Computed values

Compound  Symmetry  Case  Method  Average volume per atom [Å³/atom]  expt.
indium monosulfide  C2/m  +0.5% equibiaxial strain in (001)  PBE+D3(BJ)  23.0  unstrained InS (Pnnm): volume 23.29 Å³/atom (diffraction)
Sn5C4Ge  R3m  -  rev-vdW-DF2  18.4  -
Ti3C2Ge  P63/mmc  -  PBEsol  12.0  -
InBNSb  P3m1  -  PBE  17.7  -
CuO  P63mc  -  PBEsol  11.0  CuO (C2/c): volume 10.13 Å³/atom (diffraction)
Sc2InN3  I4/mmm  -  WC  11.8  -
Ba3Ti4Mn2O15  C2/m  -  PBE+U  12.9  -
Ni3Ag3Sn2  Pmm2  -  PET-OMat-S (machine-learned potential)  16.1  -